Relaxed structures from a DFT study of Fe on Ga's site in Ga2O3 (C2/m)

They can include metastable forms and reference structures, such as a clean host or a free molecule. Learned potentials proposed many of the starting structures, and made any amorphous part.

A periodic cell (FeGa31O48, charge +3, net moment 2 μB), relaxed in HSE06:
80
Lattice="7.5168 1.5199 -5.6385 -6.1282 7.5993 -0.0024 4.7396 7.5993 5.6432" pbc="T T T"
O 3.469 6.118 -5.29
Ga 5.33 6.006 -4.656
Ga 5.339 3.018 -4.604
O 7.244 3.036 -4.305
O 1.118 7.614 -4.281
Ga 8.212 4.56 -3.991
Ga 2.103 6.1 -3.998
Ga 2.075 9.127 -3.933
O 4.956 4.558 -3.463
O 5.037 7.748 -3.467
O 4.963 1.509 -3.445
O 2.57 3.036 -2.21
O 2.586 6.101 -2.225
O 8.615 7.619 -2.222
O 2.555 9.136 -2.184
O 2.554 12.158 -2.225
Ga 5.412 4.563 -1.687
Ga -0.666 6.089 -1.682
Ga -0.681 9.103 -1.686
Ga 5.422 7.603 -1.603
Ga 5.418 10.634 -1.598
O 0.304 4.57 -1.365
O 6.401 6.089 -1.426
O 0.299 7.6 -1.362
O 0.257 10.64 -1.377
O 6.413 12.143 -1.418
Ga 2.201 1.543 -1.057
Ga 2.212 4.593 -1.072
Ga 8.334 6.074 -1.062
Ga 2.195 7.602 -1.057
O 6.384 9.118 -1.125
Ga 2.167 10.662 -1.054
Ga 8.388 9.108 -1.03
O 4.078 4.565 -0.373
O 4.066 7.615 -0.357
O 10.242 9.12 -0.369
O 4.059 10.627 -0.361
O 4.091 13.672 -0.367
O -2.026 6.179 -0.318
O -2.026 9.013 -0.31
O 8.194 7.589 0.35
O 8.204 10.653 0.336
O 2.027 12.151 0.345
O 2.073 2.997 0.371
O 2.029 6.092 0.36
O -3.994 7.599 0.448
O 1.975 9.111 0.363
Fe -2.201 7.591 1.026
Ga 3.812 9.127 1.021
Ga -2.205 10.712 1.012
Ga 3.93 12.169 1.04
Ga 3.953 15.187 1.035
Ga 3.925 6.098 1.057
O 5.913 9.125 1.232
O -0.314 4.554 1.348
O 5.847 6.08 1.357
O -0.391 7.581 1.354
O -0.34 10.639 1.368
O 5.866 12.172 1.35
Ga 0.692 6.052 1.641
Ga 0.644 9.127 1.643
Ga 0.689 12.146 1.638
Ga 6.915 7.528 1.67
Ga 6.924 10.719 1.656
O 3.565 4.567 2.206
O 3.633 7.626 2.197
O -2.471 8.959 2.176
O 3.643 10.628 2.185
O 3.577 13.679 2.206
O 1.096 9.078 3.406
O 1.178 12.145 3.415
O 1.139 15.202 3.458
Ga 4.065 7.599 3.978
Ga 4.073 10.642 3.964
Ga -2.09 12.16 3.978
O 5.068 9.118 4.23
O -1.086 13.674 4.276
Ga 0.825 10.616 4.551
Ga 0.799 13.638 4.556
O 2.713 10.646 5.236

A periodic cell (FeGa31O48, charge +3, net moment 2 μB), relaxed in HSE06:
80
Lattice="7.5168 1.5199 -5.6385 -6.1282 7.5993 -0.0024 4.7396 7.5993 5.6432" pbc="T T T"
O 3.454 6.117 -5.291
Ga 5.305 3.033 -4.608
Ga 5.322 6.028 -4.647
O 7.222 3.034 -4.29
O 1.101 7.61 -4.293
Ga 8.206 4.557 -3.989
Ga 2.094 6.085 -3.997
Ga 2.068 9.127 -3.94
O 4.959 4.571 -3.457
O 5.021 7.74 -3.498
O 4.959 1.513 -3.44
O 2.565 3.039 -2.21
O 2.569 6.098 -2.224
O 8.656 7.606 -2.226
O 2.561 9.128 -2.192
O 2.549 12.154 -2.22
Ga 5.416 4.558 -1.681
Ga -0.659 6.092 -1.68
Ga -0.675 9.104 -1.682
Ga 5.44 7.617 -1.621
Ga 5.435 10.618 -1.619
O 0.294 4.564 -1.369
O 6.403 6.088 -1.424
O 0.308 7.602 -1.363
O 6.435 9.119 -1.379
O 0.267 10.637 -1.371
O 6.41 12.146 -1.412
Ga 2.184 1.542 -1.074
Ga 2.206 4.577 -1.07
Ga 8.323 6.074 -1.052
Ga 2.21 7.605 -1.047
Ga 8.342 9.112 -1.039
Ga 2.183 10.647 -1.043
O 4.079 4.556 -0.371
O 4.087 7.605 -0.364
O 10.209 9.119 -0.361
O 4.079 10.635 -0.368
O 4.079 13.68 -0.364
O -2.023 6.177 -0.326
O -2.028 9.018 -0.32
O 8.154 7.595 0.35
O 8.165 10.65 0.341
O 2.025 12.156 0.349
O 2.061 3.004 0.366
O 2.027 6.087 0.358
O -4.008 7.597 0.435
O 2.019 9.11 0.366
Ga 3.918 6.081 1.043
Fe -2.197 7.597 1.015
Ga 3.915 9.125 1.043
Ga -2.204 10.689 1.005
Ga 3.916 12.165 1.033
Ga 3.913 15.198 1.025
O -0.387 7.595 1.333
O 5.841 12.167 1.349
O -0.314 4.558 1.35
O 5.825 6.083 1.364
O 5.834 9.125 1.363
O -0.329 10.637 1.369
Ga 0.691 6.057 1.643
Ga 0.681 9.137 1.64
Ga 0.684 12.161 1.643
Ga 6.822 7.6 1.66
Ga 6.833 10.646 1.652
O -2.498 8.972 2.145
O 3.565 4.551 2.203
O 3.583 7.601 2.209
O 3.586 10.643 2.197
O 3.581 13.685 2.205
O 1.143 9.098 3.406
O 1.167 12.154 3.423
O 1.132 15.196 3.454
Ga 4.035 7.599 3.989
Ga 4.052 10.64 3.971
Ga -2.104 12.155 3.977
O 5.031 9.113 4.289
O -1.104 13.675 4.294
Ga 0.815 10.622 4.571
Ga 0.798 13.655 4.561
O 2.697 10.646 5.255

A periodic cell (FeGa31O48, net moment 5 μB), relaxed in DD-RSH-CAM with forces of up to 0.14 eV/Å left:
80
Lattice="7.5168 1.5199 -5.6385 -6.1282 7.5993 -0.0024 4.7396 7.5993 5.6432" pbc="T T T"
O 3.433 6.077 -5.268
Ga 5.322 3.035 -4.604
Ga 5.328 6.067 -4.608
O 7.231 3.042 -4.274
O 1.101 7.592 -4.275
Ga 8.211 4.558 -3.977
Ga 2.081 6.075 -3.982
Ga 2.068 9.117 -3.987
O 5.01 1.516 -3.445
O 5.011 4.552 -3.444
O 5.006 7.578 -3.425
O 2.501 3.041 -2.201
O 2.5 6.08 -2.2
O 8.641 7.593 -2.191
O 2.504 9.116 -2.206
O 2.509 12.156 -2.2
Ga 5.437 4.557 -1.665
Ga -0.696 6.073 -1.665
Ga -0.696 9.123 -1.667
Ga 5.438 7.588 -1.646
Ga 5.437 10.646 -1.647
O 0.283 4.556 -1.368
O 6.417 6.073 -1.36
O 0.273 7.598 -1.364
O 6.409 9.117 -1.374
O 0.286 10.638 -1.371
O 6.413 12.162 -1.36
Ga 2.19 1.519 -1.04
Ga 2.193 4.559 -1.041
Ga 8.324 6.073 -1.033
Ga 2.189 7.599 -1.042
Ga 8.321 9.117 -1.037
Ga 2.194 10.637 -1.042
O 4.087 4.563 -0.376
O -2.05 6.045 -0.385
O 4.083 7.598 -0.369
O -2.05 9.15 -0.387
O 10.212 9.116 -0.37
O 4.085 10.637 -0.368
O 4.085 13.675 -0.373
O 2.043 3.04 0.372
O 2.049 6.077 0.368
O -4.109 7.598 0.355
O 8.173 7.597 0.372
O 2.048 9.121 0.367
O 8.17 10.635 0.371
O 2.045 12.155 0.373
Ga 3.939 6.082 1.036
Ga 3.937 9.118 1.038
Ga -2.19 10.649 1.028
Ga 3.934 12.157 1.04
Ga 3.935 15.194 1.037
Fe -2.185 7.597 1.056
O -0.278 4.561 1.369
O 5.848 6.081 1.365
O -0.253 7.598 1.376
O 5.847 9.117 1.362
O -0.28 10.635 1.364
O 5.844 12.155 1.367
Ga 0.713 6.073 1.666
Ga 6.825 7.599 1.664
Ga 0.711 9.124 1.665
Ga 6.822 10.638 1.662
Ga 0.691 12.158 1.659
O 3.624 4.565 2.195
O 3.62 7.6 2.199
O -2.51 9.139 2.211
O 3.621 10.637 2.199
O 3.62 13.676 2.198
O 1.121 9.121 3.447
O 1.113 12.155 3.438
O 1.124 15.197 3.44
Ga 4.046 7.598 3.98
Ga 4.046 10.637 3.98
Ga -2.083 12.158 3.974
O 5.02 9.118 4.27
O -1.109 13.677 4.269
Ga 0.804 10.641 4.603
Ga 0.801 13.676 4.6
O 2.696 10.635 5.27

A periodic cell (FeGa31O48, charge -1, net moment 4 μB), relaxed in DD-RSH-CAM with forces of up to 0.11 eV/Å left:
80
Lattice="7.5168 1.5199 -5.6385 -6.1282 7.5993 -0.0024 4.7396 7.5993 5.6432" pbc="T T T"
O 3.413 6.047 -5.275
Ga 5.335 3.03 -4.606
Ga 5.326 6.075 -4.598
O 7.244 3.039 -4.267
O 1.111 7.593 -4.272
Ga 8.225 4.557 -3.972
Ga 2.088 6.075 -3.976
Ga 2.097 9.115 -3.993
O 5.02 1.513 -3.45
O 5.015 4.53 -3.443
O 4.936 7.462 -3.384
O 2.488 3.049 -2.214
O 2.482 6.077 -2.192
O 8.649 7.591 -2.18
O 2.5 9.113 -2.202
O 2.503 12.162 -2.189
Ga 5.442 4.56 -1.664
Ga -0.709 6.067 -1.66
Ga 5.426 7.579 -1.663
Ga -0.703 9.135 -1.663
Ga 5.426 10.652 -1.67
O 0.285 4.555 -1.377
O 0.262 7.6 -1.37
O 6.397 9.116 -1.373
O 0.299 10.645 -1.375
O 6.423 6.07 -1.336
O 6.417 12.161 -1.344
Ga 2.206 1.518 -1.034
Ga 2.189 4.555 -1.037
Ga 8.325 6.076 -1.028
Ga 2.178 7.598 -1.036
Ga 8.313 9.118 -1.04
Ga 2.2 10.637 -1.041
O 4.09 4.584 -0.379
O -2.061 5.94 -0.425
O 4.079 7.603 -0.362
O 10.22 9.112 -0.372
O -2.059 9.256 -0.432
O 4.086 10.639 -0.36
O 4.093 13.675 -0.374
O -4.159 7.596 0.301
O 2.025 3.067 0.357
O 2.05 6.08 0.367
O 8.179 7.599 0.376
O 2.053 9.13 0.367
O 8.171 10.623 0.374
O 2.051 12.16 0.379
Ga 3.941 6.087 1.029
Fe -2.187 7.597 1.048
Ga 3.938 9.119 1.035
Ga -2.194 10.64 1.03
Ga 3.939 12.156 1.039
Ga 3.947 15.195 1.037
O -0.268 4.555 1.381
O 5.852 6.085 1.367
O -0.198 7.598 1.395
O 5.848 9.116 1.362
O -0.27 10.639 1.363
O 5.843 12.157 1.368
Ga 0.714 6.072 1.671
Ga 6.829 7.601 1.663
Ga 0.713 9.124 1.67
Ga 6.819 10.639 1.656
Ga 0.692 12.159 1.659
O 3.629 4.584 2.19
O 3.625 7.604 2.201
O -2.583 9.253 2.248
O 3.624 10.637 2.202
O 3.628 13.677 2.192
O 1.104 12.147 3.433
O 1.142 15.197 3.429
O 1.128 9.125 3.457
Ga 4.058 7.596 3.982
Ga 4.047 10.638 3.985
Ga -2.075 12.152 3.967
O 5.025 9.121 4.258
O -1.103 13.671 4.258
Ga 0.804 10.642 4.611
Ga 0.817 13.676 4.61
O 2.7 10.61 5.275

A periodic cell (FeGa31O48, charge +3), relaxed in DD-RSH-CAM:
80
Lattice="7.5168 1.5199 -5.6385 -6.1282 7.5993 -0.0024 4.7396 7.5993 5.6432" pbc="T T T"
O 3.453 6.1 -5.281
Ga 5.329 3.044 -4.616
Ga 5.329 6.076 -4.631
O 7.25 3.032 -4.301
O 1.127 7.617 -4.308
Ga 8.212 4.564 -3.994
Ga 2.094 6.086 -3.995
Ga 2.109 9.127 -3.957
O 5.062 7.697 -3.493
O 5.012 1.523 -3.441
O 5.011 4.572 -3.449
O 2.531 3.04 -2.215
O 2.529 6.085 -2.215
O 8.614 7.612 -2.223
O 2.525 9.127 -2.188
O 2.512 12.161 -2.211
Ga 5.427 4.56 -1.661
Ga -0.67 6.086 -1.662
Ga 5.432 7.614 -1.669
Ga -0.677 9.11 -1.66
Ga 5.433 10.619 -1.668
O 0.293 4.56 -1.362
O 6.404 6.088 -1.378
O 0.301 7.6 -1.363
O 0.275 10.64 -1.354
O 6.415 12.142 -1.381
O 6.423 9.116 -1.338
Ga 2.21 1.537 -1.052
Ga 2.2 4.568 -1.05
Ga 8.324 6.081 -1.039
Ga 2.201 7.6 -1.036
Ga 8.334 9.116 -1.026
Ga 2.188 10.644 -1.031
O 4.073 4.554 -0.374
O 4.083 7.6 -0.381
O 10.214 9.119 -0.374
O 4.08 10.634 -0.382
O 4.085 13.685 -0.376
O -2.028 6.137 -0.338
O -2.031 9.058 -0.335
O 2.062 3.019 0.366
O 2.032 6.093 0.373
O -3.965 7.598 0.439
O 8.177 7.597 0.367
O 2.028 9.106 0.379
O 8.184 10.647 0.359
O 2.046 12.157 0.362
Ga 3.924 6.073 1.03
Fe -2.183 7.599 0.985
Ga 3.924 9.118 1.023
Ga -2.197 10.641 1.019
Ga 3.932 12.164 1.022
Ga 3.939 15.204 1.022
O -0.294 4.556 1.343
O 5.84 6.08 1.347
O -0.395 7.599 1.316
O 5.846 9.124 1.349
O 5.85 12.168 1.337
O -0.304 10.643 1.352
Ga 0.667 6.073 1.635
Ga 0.663 9.127 1.637
Ga 6.831 10.647 1.644
Ga 0.692 12.156 1.644
Ga 6.825 7.599 1.655
O -2.462 9.017 2.149
O 3.614 4.549 2.205
O 3.636 7.597 2.204
O 3.638 10.638 2.194
O 3.632 13.685 2.199
O 1.103 9.097 3.412
O 1.14 12.151 3.426
O 1.115 15.195 3.448
Ga 4.058 7.594 3.992
Ga 4.063 10.635 3.983
Ga -2.075 12.154 3.985
O 5.043 9.11 4.301
O -1.086 13.674 4.3
Ga 0.817 10.626 4.588
Ga 0.824 13.657 4.586
O 2.699 10.644 5.253

A periodic cell (FeGa31O48, charge +3, net moment 4 μB), relaxed in DD-RSH-CAM:
80
Lattice="7.5168 1.5199 -5.6385 -6.1282 7.5993 -0.0024 4.7396 7.5993 5.6432" pbc="T T T"
O 3.489 6.123 -5.266
Ga 5.374 5.934 -4.716
Ga 5.305 3.004 -4.604
O 1.138 7.596 -4.523
O 7.22 3.045 -4.298
Ga 8.206 4.558 -3.981
Ga 2.078 6.071 -4.033
Ga 2.052 9.123 -4.015
O 5.025 1.49 -3.459
O 5.005 4.537 -3.477
O 5.079 7.582 -3.37
O 2.509 6.132 -2.254
O 2.516 3.045 -2.199
O 8.653 7.582 -2.193
O 2.535 9.115 -2.246
O 2.555 12.14 -2.215
Ga 5.447 4.555 -1.712
Ga -0.617 6.08 -1.697
Ga -0.668 9.136 -1.698
Ga 5.319 13.584 -1.697
Ga 5.487 7.577 -1.459
O 0.32 4.563 -1.355
O 6.429 6.056 -1.369
O 0.294 7.62 -1.367
O 6.435 9.104 -1.378
O 0.29 10.648 -1.377
Ga 5.484 10.625 -1.448
O 6.41 12.165 -1.366
Ga 2.212 4.6 -1.097
Ga 2.193 7.622 -1.053
Ga 2.186 10.638 -1.051
Ga 2.175 1.543 -1.05
Ga 8.326 6.056 -1.039
Ga 8.341 9.107 -1.049
O 4.09 4.596 -0.422
O -1.975 6.044 -0.389
O 10.189 9.119 -0.367
O -2.024 9.155 -0.394
O 4.06 13.658 -0.376
O 4.069 7.609 -0.334
O 4.061 10.63 -0.335
O 2.052 6.084 0.349
O 2.078 3.009 0.4
O -4.046 7.583 0.394
O 8.156 7.592 0.375
O 2.044 9.12 0.354
O 8.166 10.647 0.353
O 2.028 12.151 0.373
Fe -2.11 7.61 0.839
Ga -2.168 10.772 0.897
Ga 3.915 6.122 1.041
Ga 3.899 15.182 1.018
Ga 3.916 9.14 1.078
Ga 3.911 12.156 1.064
O 5.843 12.152 1.343
O -0.3 4.572 1.384
O 5.815 6.095 1.397
O -0.282 7.59 1.408
O 5.843 9.121 1.355
O -0.327 10.617 1.377
Ga 0.718 9.123 1.65
Ga 0.664 12.16 1.64
Ga 0.738 6.068 1.666
Ga 6.823 7.603 1.682
Ga 6.832 10.639 1.665
O 3.627 4.588 2.174
O 3.6 7.609 2.22
O 3.6 10.649 2.214
O 3.65 13.688 2.193
O -2.443 9.137 2.276
O 1.124 9.11 3.427
O 1.051 12.172 3.438
O 1.073 15.176 3.479
Ga 3.954 7.699 3.98
Ga 4.083 10.659 3.965
O 5.023 9.126 4.285
O -1.176 13.672 4.362
Ga 0.816 10.618 4.563
Ga 0.916 13.654 4.617
O 2.704 10.627 5.22

A periodic cell (FeGa31O48, charge +3, net moment 2 μB), relaxed in DD-RSH-CAM with forces of up to 0.16 eV/Å left:
80
Lattice="7.5168 1.5199 -5.6385 -6.1282 7.5993 -0.0024 4.7396 7.5993 5.6432" pbc="T T T"
O 3.454 6.144 -5.291
Ga 5.332 5.958 -4.738
Ga 5.26 3.02 -4.59
O 7.17 3.071 -4.286
O 1.071 7.603 -4.284
Ga 2.087 6.099 -4.001
Ga 1.862 9.143 -3.797
O 4.969 4.563 -3.484
O 4.989 1.509 -3.437
O 5.066 7.569 -3.345
O 2.511 3.094 -2.278
O 2.517 6.135 -2.21
O 8.669 7.598 -2.204
O 2.515 12.162 -2.249
O 2.512 9.115 -2.128
Ga 5.438 4.553 -1.721
Ga -0.681 6.09 -1.686
Ga -0.701 9.135 -1.675
Ga 5.419 10.643 -1.71
O 0.281 4.574 -1.366
O 6.428 6.057 -1.36
Ga 5.492 7.589 -1.442
O 6.411 9.13 -1.384
O 0.288 10.641 -1.399
O 6.419 12.144 -1.413
O 0.256 7.615 -1.33
Ga 2.203 1.63 -1.159
Ga 2.193 4.589 -1.102
Ga 8.353 6.065 -1.07
Ga 2.193 10.684 -1.051
Ga 2.159 7.602 -0.989
Ga 8.321 9.1 -1.047
O 4.084 4.557 -0.42
O -2.08 6.085 -0.39
O -2.09 9.123 -0.426
O 4.087 10.65 -0.413
O 4.084 13.685 -0.382
O 4.089 7.591 -0.271
O 10.201 9.11 -0.331
O 2.032 3.052 0.328
O 8.155 10.633 0.334
O 2.046 12.151 0.333
O 2.071 6.1 0.387
O 8.15 7.597 0.366
O 2.074 9.086 0.415
O -4.147 7.704 0.626
Ga 3.962 5.973 0.947
Fe -2.077 7.67 0.932
Ga 3.957 9.234 0.943
Ga -2.229 10.653 1.028
Ga 3.934 12.201 1.029
Ga 3.892 15.185 1.044
O -0.312 10.607 1.314
O 5.843 12.194 1.329
O -0.331 4.582 1.361
O 5.828 6.091 1.395
O -0.254 7.571 1.388
O 5.824 9.093 1.385
Ga 0.676 3.05 1.62
Ga 6.786 10.658 1.594
Ga 0.669 12.128 1.576
Ga 0.725 6.046 1.664
Ga 6.848 7.595 1.685
Ga 0.701 9.125 1.655
O -2.536 9.112 2.146
O 3.626 4.565 2.188
O 3.647 10.66 2.161
O 3.573 13.687 2.202
O 3.692 7.594 2.312
O 1.166 9.06 3.411
O 1.139 12.059 3.351
O 1.076 15.186 3.5
Ga 4.05 10.655 3.935
Ga -2.081 12.149 3.973
Ga 4.126 7.595 4.207
O 5.048 9.145 4.278
O -1.053 13.656 4.306
Ga 0.86 13.527 4.429
Ga 0.795 10.56 4.534
O 2.682 10.627 5.206

A periodic cell (FeGa31O48, charge +1, net moment 4 μB), relaxed in DD-RSH-CAM with forces of up to 0.20 eV/Å left:
80
Lattice="7.5168 1.5199 -5.6385 -6.1282 7.5993 -0.0024 4.7396 7.5993 5.6432" pbc="T T T"
O 3.436 6.078 -5.292
Ga 5.298 3.042 -4.611
Ga 5.32 6.062 -4.605
O 7.205 3.052 -4.278
O 1.052 7.565 -4.257
Ga 8.215 4.555 -3.993
Ga 2.095 6.084 -3.987
Ga 1.889 9.104 -3.838
O 4.998 7.61 -3.464
O 5.022 1.517 -3.443
O 4.994 4.563 -3.449
O 2.534 3.106 -2.251
O 2.515 6.109 -2.205
O 8.643 7.588 -2.189
O 2.496 9.119 -2.151
O 2.509 12.147 -2.215
Ga 5.433 4.556 -1.672
Ga -0.69 6.078 -1.681
Ga 5.428 7.597 -1.664
Ga -0.697 9.118 -1.663
Ga 5.433 10.641 -1.66
O 0.292 4.567 -1.364
O 6.408 6.078 -1.38
O 6.41 9.116 -1.385
O 0.281 10.635 -1.375
O 6.415 12.156 -1.376
O 0.275 7.599 -1.348
Ga 2.238 1.628 -1.156
Ga 8.32 6.066 -1.055
Ga 2.207 4.601 -1.049
Ga 2.195 7.598 -1.002
Ga 8.325 9.107 -1.043
Ga 2.197 10.652 -1.015
O 4.089 4.558 -0.373
O -2.073 6.099 -0.4
O 4.094 7.598 -0.363
O -2.081 9.101 -0.406
O 10.219 9.115 -0.375
O 4.092 10.64 -0.368
O 4.071 13.671 -0.373
O 2.051 3.032 0.349
O 2.063 6.08 0.373
O 8.161 7.602 0.38
O 2.064 9.12 0.39
O 8.171 10.64 0.36
O 2.04 12.144 0.356
O -4.202 7.523 0.505
Ga 3.953 6.086 1.048
Fe -2.078 7.61 1.042
Ga 3.949 9.119 1.049
Ga -2.202 10.661 1.047
Ga 3.933 12.157 1.043
Ga 3.899 15.182 1.028
O -0.288 10.618 1.345
O -0.282 4.561 1.357
O 5.858 6.075 1.379
O -0.218 7.593 1.376
O 5.858 9.123 1.38
O 5.842 12.18 1.352
Ga 6.809 10.662 1.62
Ga 0.685 12.14 1.629
Ga 0.732 6.053 1.672
Ga 6.821 7.599 1.673
Ga 0.733 9.132 1.678
O 3.625 4.568 2.205
O 3.649 7.6 2.212
O -2.493 9.119 2.184
O 3.648 10.635 2.208
O 3.578 13.669 2.2
O 1.133 9.106 3.448
O 1.132 12.112 3.404
O 1.077 15.203 3.485
Ga 4.068 7.596 3.991
Ga 4.062 10.638 3.988
Ga -2.088 12.155 3.988
O 5.063 9.117 4.318
O -1.091 13.667 4.3
Ga 0.82 13.594 4.522
Ga 0.808 10.613 4.593
O 2.702 10.642 5.263

A periodic cell (FeGa31O48, charge +3, net moment 8 μB), relaxed in HSE06 with forces of up to 0.12 eV/Å left:
80
Lattice="7.5168 1.5199 -5.6385 -6.1282 7.5993 -0.0024 4.7396 7.5993 5.6432" pbc="T T T"
O 3.439 6.134 -5.298
Ga 5.318 5.972 -4.72
Ga 5.257 3.019 -4.586
O 7.171 3.061 -4.276
O 1.075 7.613 -4.277
Ga 2.084 6.1 -4.001
Ga 1.94 9.144 -3.837
O 4.932 4.561 -3.478
O 4.934 1.508 -3.436
O 5.051 7.554 -3.374
O 2.541 3.082 -2.262
O 2.563 6.135 -2.22
O 8.708 7.596 -2.213
O 2.557 12.157 -2.247
O 2.568 9.113 -2.142
Ga 5.436 4.554 -1.723
Ga -0.687 6.088 -1.688
Ga -0.695 9.134 -1.687
Ga 5.401 10.638 -1.677
Ga 5.473 7.585 -1.481
O 0.287 4.574 -1.372
O 6.434 6.062 -1.38
O 6.408 9.129 -1.405
O 0.298 10.643 -1.406
O 6.414 12.138 -1.435
O 0.27 7.612 -1.347
Ga 2.212 1.611 -1.116
Ga 2.199 4.589 -1.107
Ga 8.357 6.064 -1.072
Ga 8.327 9.096 -1.052
Ga 2.192 10.675 -1.054
Ga 2.171 7.604 -1.005
O 4.095 4.565 -0.413
O -2.076 6.066 -0.394
O -2.065 9.154 -0.421
O 4.085 10.653 -0.386
O 4.089 13.682 -0.369
O 4.094 7.599 -0.276
O 10.199 9.108 -0.328
O 2.03 3.07 0.33
O 8.139 10.633 0.323
O 2.032 12.151 0.329
O 2.063 6.097 0.372
O 8.142 7.599 0.352
O 2.059 9.09 0.399
O -4.075 7.78 0.637
Fe -2.092 7.647 0.911
Ga 3.953 5.996 0.96
Ga 3.942 9.217 0.971
Ga -2.229 10.674 0.993
Ga 3.919 12.195 1.046
Ga 3.893 15.19 1.05
O -0.328 10.601 1.33
O 5.832 12.189 1.343
O -0.336 4.577 1.37
O 5.822 6.093 1.407
O -0.271 7.564 1.389
O 5.816 9.095 1.397
Ga 0.679 3.043 1.627
Ga 6.793 10.655 1.615
Ga 0.666 12.128 1.587
Ga 0.73 6.042 1.661
Ga 6.853 7.597 1.691
Ga 0.7 9.118 1.656
O -2.578 9.1 2.146
O 3.595 4.565 2.184
O 3.606 10.655 2.179
O 3.536 13.69 2.205
O 3.659 7.596 2.305
O 1.197 9.059 3.406
O 1.16 12.064 3.355
O 1.103 15.186 3.508
Ga 4.045 10.65 3.948
Ga -2.095 12.151 3.966
Ga 4.115 7.597 4.192
O 5.052 9.14 4.286
O -1.06 13.656 4.296
Ga 0.854 13.538 4.447
Ga 0.804 10.566 4.534
O 2.683 10.616 5.224

A periodic cell (FeGa31O48, charge +3, net moment 6 μB), relaxed in HSE06 with forces of up to 0.25 eV/Å left:
80
Lattice="7.5168 1.5199 -5.6385 -6.1282 7.5993 -0.0024 4.7396 7.5993 5.6432" pbc="T T T"
O 3.454 6.11 -5.282
Ga 5.311 5.953 -4.691
Ga 5.288 3.007 -4.589
O 7.224 3.029 -4.293
O 1.103 7.626 -4.281
Ga 2.082 6.096 -3.999
Ga 2.069 9.133 -3.908
O 4.952 4.533 -3.466
O 4.939 1.508 -3.442
O 5.01 7.543 -3.332
O 2.535 3.077 -2.262
O 2.56 6.124 -2.215
O 8.675 7.619 -2.239
O 2.592 9.114 -2.166
O 2.568 12.165 -2.246
Ga 5.438 4.547 -1.707
Ga -0.686 6.104 -1.672
Ga -0.682 9.132 -1.699
Ga 5.426 10.621 -1.691
O 0.275 4.58 -1.358
O 6.436 6.054 -1.371
Ga 5.474 7.574 -1.447
O 6.413 9.112 -1.392
O 0.306 10.639 -1.402
O 6.414 12.136 -1.439
O 0.28 7.618 -1.335
Ga 2.221 1.586 -1.126
Ga 2.19 4.577 -1.104
Ga 8.359 6.075 -1.071
Ga 2.198 10.676 -1.065
Ga 2.177 7.608 -1.022
Ga 8.326 9.105 -1.046
O 4.083 4.572 -0.409
O -2.049 9.154 -0.417
O 4.088 10.644 -0.399
O 4.091 13.691 -0.371
O -2.036 6.157 -0.303
O 4.078 7.594 -0.267
O 10.199 9.112 -0.335
O 2.04 3.05 0.329
O 8.149 7.597 0.345
O 8.151 10.637 0.319
O 2.039 12.156 0.34
O 2.026 6.114 0.384
O 2.032 9.081 0.4
O -4.005 7.577 0.462
Fe -2.221 7.673 0.945
Ga 3.932 5.992 0.972
Ga 3.929 9.221 0.971
Ga -2.214 10.672 0.992
Ga 3.922 12.199 1.045
Ga 3.912 15.194 1.051
O -0.318 10.647 1.335
O 5.833 12.184 1.34
O -0.347 4.562 1.373
O 5.809 6.101 1.4
O -0.433 7.583 1.363
O 5.81 9.099 1.383
Ga 0.692 3.038 1.627
Ga 0.667 6.057 1.644
Ga 0.65 9.132 1.637
Ga 6.802 10.651 1.61
Ga 0.692 12.164 1.632
Ga 6.851 7.602 1.682
O -2.526 9.049 2.125
O 3.573 4.551 2.184
O 3.598 10.658 2.179
O 3.56 13.696 2.214
O 3.638 7.602 2.304
O 1.158 9.067 3.386
O 1.173 12.135 3.412
O 1.136 15.191 3.473
Ga 4.054 10.647 3.944
Ga -2.095 12.145 3.96
Ga 4.111 7.594 4.183
O 5.058 9.132 4.28
O -1.078 13.653 4.282
Ga 0.805 10.592 4.538
Ga 0.823 13.623 4.55
O 2.696 10.618 5.228

A periodic cell (FeGa31O48, charge +2, net moment 7 μB), relaxed in HSE06:
80
Lattice="7.5168 1.5199 -5.6385 -6.1282 7.5993 -0.0024 4.7396 7.5993 5.6432" pbc="T T T"
O 3.445 6.11 -5.27
Ga 5.332 5.961 -4.709
Ga 5.296 3.001 -4.6
O 7.205 3.045 -4.271
O 1.077 7.596 -4.269
Ga 8.197 4.561 -3.976
Ga 2.068 6.075 -4.002
Ga 2.042 9.12 -3.977
O 4.957 4.543 -3.473
O 4.94 1.501 -3.445
O 5.037 7.576 -3.355
O 2.547 3.053 -2.2
O 2.562 6.12 -2.229
O 8.687 7.583 -2.202
O 2.585 9.122 -2.218
O 2.579 12.135 -2.218
Ga 5.433 4.556 -1.713
Ga -0.675 6.07 -1.695
Ga -0.689 9.128 -1.699
Ga 5.483 7.582 -1.464
Ga 5.474 10.639 -1.474
O 0.304 4.56 -1.36
O 6.442 6.056 -1.393
O 6.443 9.112 -1.377
O 0.287 10.642 -1.383
O 6.424 12.17 -1.381
O 0.27 7.605 -1.345
Ga 2.179 1.544 -1.058
Ga 2.208 4.598 -1.087
Ga 8.355 6.059 -1.046
Ga 2.188 7.615 -1.049
Ga 8.365 9.103 -1.049
Ga 2.189 10.638 -1.046
O 4.093 4.59 -0.404
O -2.025 6.034 -0.38
O 10.219 9.114 -0.351
O -2.03 9.16 -0.375
O 4.089 13.658 -0.366
O 4.073 7.609 -0.317
O 4.07 10.625 -0.321
O 8.158 10.642 0.344
O 2.052 3.022 0.387
O 2.032 6.087 0.352
O -4.077 7.599 0.415
O 8.158 7.59 0.359
O 2.02 9.114 0.355
O 2.021 12.14 0.354
Fe -2.151 7.594 0.844
Ga -2.191 10.766 0.931
Ga 3.912 15.181 1.038
Ga 3.912 6.126 1.083
Ga 3.907 9.129 1.098
Ga 3.907 12.158 1.064
O -0.322 4.574 1.387
O 5.832 6.096 1.364
O -0.322 7.587 1.415
O 5.841 9.116 1.372
O -0.334 10.619 1.382
O 5.832 12.149 1.364
Ga 0.674 12.16 1.646
Ga 0.722 6.069 1.67
Ga 6.845 7.602 1.692
Ga 0.704 9.119 1.659
Ga 6.837 10.637 1.667
O 3.579 4.581 2.182
O 3.552 7.618 2.234
O 3.562 10.645 2.218
O 3.563 13.673 2.201
O -2.481 9.135 2.278
O 1.152 9.102 3.424
O 1.137 12.145 3.422
O 1.16 15.196 3.476
Ga 4.043 7.599 3.997
Ga 4.068 10.637 3.966
Ga -2.106 12.16 3.959
O 5.034 9.116 4.282
O -1.11 13.671 4.271
Ga 0.818 10.616 4.556
Ga 0.781 13.647 4.569
O 2.704 10.621 5.24
